- trigonal MoTiSeTe3 (#156): rVV10 density of states within about 0.2 eV of the Fermi energy 0.342 states/eV per atom, polycrystalline shear modulus in the Voigt-Reuss-Hill approximation 14.12 GPa, polycrystalline Young's modulus (Hill) 37.56 GPa, elastic stiffness constant C11 73.64 GPa, elastic stiffness constant C12 40.28 GPa, elastic stiffness constant C13 18.41 GPa
- rhombohedral tin oxide Sn2O3 (#148), +1.2% biaxial strain in the (0001) plane: rVV10 average volume per atom 17.4 Å³/atom
- rhombohedral scandium indium gallium nitride Sc2InGaN4 (#160): optB88-vdW (remark: doubtful: it includes the strain energy of another functional's geometry) enthalpy of formation -1.05 eV per atom
- RbZnGaBr6 (P312): r²SCAN average volume per atom 33.4 Å³/atom
- monoclinic barium strontium hafnium sulfide Ba3SrHf2S8 (#5): HISS calculated direct band gap 4.371 eV, direction-averaged hole mass m_h (harmonic mean) 1.565 m0
- cubic Sc-Zr-Ru-Pt compound ScZrRuPt (#216): r²SCAN a-axis lattice constant 6.540 Å, volumetric mass density 10.27 g/cc, mean nearest-neighbour (NN) spacing 2.832 Å, minimum distance from Ru to its nearest neighbors 2.832 Å, longest Ru–neighbour distance in the first coordination sphere 2.832 Å
- zinc-blende CoN, -3% uniaxial strain along [110]: r²SCAN average volume per atom 9.3 Å³/atom
- WHfS4 (P-6m2): HSE06+D3(BJ) enthalpy of formation -1.23 eV per atom
- monoclinic Zr-Ag-Au-In compound Zr8AgAuIn2 (#12), +3% biaxial strain in the (001) plane: OFR2 density of states within about 0.4 eV of the Fermi energy 0.994 states/eV per atom, direction-averaged in-plane stress σ_ip (positive for tension) 1.596 GPa
- orthorhombic W-Rh compound W3Rh5 (#38), at 1.5 GPa: optB88-vdW density of states within about 0.2 eV of the Fermi energy 0.795 states/eV per atom
- rock-salt TiC (#225), +0.75% uniaxial strain along [001]: HSE06 average volume per atom 10.0 Å³/atom; vs experimental value: unstrained TiC (Fm-3m): volume = 10.13 Å³/atom (diffraction)
- trigonal sodium indium telluride NaInTe2 (#164): PBEsol (remark: doubtful) direction-averaged optical dielectric constant 11.22, directionally averaged long-wavelength refractive index 3.350
- monoclinic Sn3S4Se2 (#12): rVV10 polycrystalline shear modulus in the Voigt-Reuss-Hill approximation 18.78 GPa, polycrystalline Young's modulus (Hill) 47.78 GPa, VRH Poisson's ratio 0.272
- tetragonal Sc-Au-In compound Sc2AuIn (#123), at 1 GPa: HSE03 (remark: doubtful) avg. Fermi velocity v_F 5.577 10⁵ m/s
- trigonal Sn3TiS6Te2 (#156): r2SCAN+D3(BJ) a-axis lattice constant 3.692 Å, c 24.64 Å, volumetric mass density 4.862 g/cc, mean nearest-neighbour (NN) spacing 2.598 Å, minimum distance from Te to its nearest neighbors 2.814 Å, longest Te–neighbour distance in the first coordination sphere 2.885 Å
- cubic rubidium strontium osmium oxide Rb2SrOsO6 (#225): HSE06 calculated direct band gap 2.136 eV